Simulation summary

We ran LDA (VWN) on AlTaNi₂ [P4/mmm] and found that its DOS near EF (about ±0.2 eV) is 0.676 states/eV per atom.
When W3Pt2Ni [P4/mmm] is calculated with HSE06, the softest optical mode frequency at q = 0 (negative if unstable) is 78.28 cm^-1.
When Ba3NbFe2S9 [P-3m1] is calculated with HSE06, the DOS near EF (about ±0.4 eV) is 0.279 states/eV per atom, the electron spin polarization in an energy window around EF is -4.83 % and the max. atomic spin moment ms is 3.976 μB.
We ran r2SCAN on V₂CrRh₅ [Amm2] (Amm2-type order, 100% pairs of dissimilar atoms) (remark: not the ground state) and found that its net magnetic moment μ is 0.33 μB per atom.
When Pb₃Cd₂S₅ [I4/mmm] is calculated with r2SCAN, the electron effective mass m* is 0.27 m_e.
When MoW3SSe7 [P3m1] is calculated with PBEsol+DMFT, the largest persistent d-electron local moment in the paramagnet is 0.062 μB and the instantaneous d-shell moment (maximum over sites) is 1.752 μB.
When In₄AsPSb₂ [I4̄] ([001]–[110] shear strain: +2.25%) is calculated with HSE06, the average nearest-neighbor distance is 2.645 Å, the shortest P–neighbor distance in the first coordination shell is 2.571 Å and the largest P–ligand distance in the first coordination shell is 2.591 Å.
When Zr₂BiAs [R3̄m] is calculated with r²SCAN+rVV10, the ΔHf is -0.88 eV per atom.
When Ca₄NiSe₅ [R3̄m] is calculated with r2SCAN, the net magnetic moment μ is 0.20 μB per atom.
We ran r2SCAN on B₈P₆SbAs [Amm2] (under uniaxial strain of -3.6% in the [001] direction, other dimensions fixed) and found that its orientationally averaged effective hole mass (harmonic average) is 0.323 m_e, its total energy per atom referenced to zero strain is 17.22 meV/atom and its axial stress under uniaxial loading (tensile positive) is -12.16 GPa.
We ran PET-MAD-S 1.6 (machine-learned potential) on a sheet of CdI₂ and found that its average in-plane Young's modulus of the sheet is 22.83 N/m.
When CdTe2O5 [C2/c] is calculated with MS1 (remark: doubtful), the orientationally averaged effective hole mass (harmonic average) is 3.384 m_e.
When VFe2Ni3 [P4/mmm] (+2.4% biaxial strain in the (001) plane) is calculated with PBEsol, the a-axis length is 2.532 Å, the lattice parameter c is 10.51 Å, the calculated density is 8.350 g cm⁻³, the average nearest-neighbor distance is 2.493 Å, the shortest Ni–neighbor distance in the first coordination shell is 2.482 Å and the largest Ni–ligand distance in the first coordination shell is 2.541 Å.
We ran PBEsol on Cr₅W₄ [P3̄m1] (constrained to the V₅W₄ lattice) and found that its DOS near EF (about ±0.2 eV) is 0.684 states/eV per atom.
When scheelite-type ScVO4 [I41/a] (+1% biaxial strain in the (001) plane) is calculated with mBJ, the computed electronic band gap is 3.34 eV. Measurements on unstrained ScVO4 (I41/amd) find an optical gap of 3.49 eV (77 K, lowest band of the luminescence excitation spectrum).
When MnTe₂ [C2/m] is calculated with SevenNet-0 (machine-learned potential) (remark: doubtful: it includes the strain energy of another functional's geometry), the ΔHf is -0.08 eV per atom. Experimentally, MnTe2 (Pa-3) has a formation enthalpy of -125.6 kJ/mol.